Computed values

1. Ga6P2NAs3 [P31m]: GFN1-xTB (tight binding) mean atomic volume 21 Å³/atom
2. Y₃Sc₂InN₆ [P3m1]: RPBE directionally averaged hole effective mass (harmonic mean) 0.445 m_0
3. NaBi [P4/mmm]: PBE+D3 (remark: without LO-TO splitting) highest-frequency Γ mode without LO–TO splitting 162 cm⁻¹
4. Sr2ZrMnO6 [P4/mmm]: SevenNet-0 (machine-learned potential) (remark: not the ground state) VRH shear modulus G 75.95 GPa, VRH-averaged elastic modulus E 192.5 GPa, stiffness matrix element C11 261.1 GPa, stiffness matrix element C12 75.30 GPa, stiffness matrix element C13 73.85 GPa, stiffness matrix element C33 271.8 GPa
5. W₄GaSe₈ [F4̄3m]: SevenNet-l3i5 (machine-learned potential) polycrystalline longitudinal sound velocity 3.723 km s⁻¹, transverse sound velocity vt of the polycrystalline aggregate 1.861 km s⁻¹, θD^el 225.8 K
6. CuZn₂I₆, 2D sheet: DFT-PBE workfunction 5.6 eV
7. 2H-WS₂ [P6₃/mmc]: rVV10 lowest optical phonon frequency at Γ (imaginary shown as negative) 23.97 cm⁻¹
8. PbAlS₂F [P4/mmm], shear strain of +2.25% between the [001] and [100] directions: HSE06@PBE calculated smallest direct gap 1.306 eV
9. CoTeVO6 [P42nm]: DFT-r2SCAN calculated Eg sampled on the k-grid (possibly larger than the full-zone gap, set to 0 when less than 0.1 eV) 0.42 eV
10. Co₂PtNi [C2/m], +3.6% isotropic strain within the (001) plane: DFT-PBEsol net magnetic moment μ 1.1 Bohr magnetons per atom
11. HgZn₅Te₆ [Cm]: SCAN directionally averaged hole effective mass (harmonic mean) 0.175 m_0
12. PbSnI₆ [R3], ε_[112̄0] = -2.4%, uniaxial: DFT (LDA) calculated smallest direct gap 0.683 eV
13. PtIrSi₂ [Pmn2₁]: DFT-PBE DOS within ~0.2 eV of EF 0.145 states/eV per atom
14. Ti2PtPdSi4 [Pm], -2.4% biaxial strain in the (100) plane: MACE-MPA-0 (machine-learned potential) (remark: doubtful: it relaxed to a cell whose proportions differ from the given one's by over 8%) mean atomic volume 16 Å³/atom
15. Hf₃V₂ [P3m1], fixed Hf₃Ta₂ cell: DFT-PBEsol mean nearest-neighbour (NN) spacing 2.915 angstrom, mean V-site bond distance (CN = 12) 2.965 angstrom
16. WP2 [C2/m], +3% uniaxial strain along [010]: DFT-PBEsol mean atomic volume 15 Å³/atom [measured: unstrained WP2 (C2/m): volume = 14.60 Å³/atom (diffraction)]
17. CuZn2O3 [P3m1]: DFT-r2SCAN ρ 5.747 g cm⁻³, mean nearest-neighbour (NN) spacing 1.952 angstrom, length of lattice vector a 3.208 angstrom, c 7.854 angstrom, mean Cu-site bond distance (CN = 4) 1.961 angstrom
18. In₃BN₄ [P3m1]: DFT-PBE mean atomic volume 14 Å³/atom
19. Ga₂CO [P6̄m2]: SevenNet-l3i5 (machine-learned potential) mean atomic volume 12 Å³/atom
20. Mn2CoNi [P2/m]: SevenNet-l3i5 (machine-learned potential) VRH shear modulus G 134.1 GPa, VRH-averaged elastic modulus E 344.0 GPa, VRH Poisson's ratio 0.282, polycrystalline longitudinal sound velocity 7.027 km s⁻¹, transverse sound velocity vt of the polycrystalline aggregate 3.871 km s⁻¹, θD^el 585.6 K
21. ZrI₄ [P4̄3m], -1% isotropic strain within the (001) plane: CHGNet 0.3.0+D3(BJ) (machine-learned potential) strain energy Es 0.274 meV atom⁻¹, mean in-plane stress (negative in compression) -0.108 GPa
22. LaTaO₄ [Cmc2₁]: DFT-PBE calculated band gap 3.4 eV
23. LaAgO₂ [R3̄m], pressurized to 5 GPa: DFT-PBE calculated smallest direct gap 2.982 eV
24. PbB₂SnO₆ [R3̄]: MACE-MPA-0 (machine-learned potential) incompressibility 109 GPa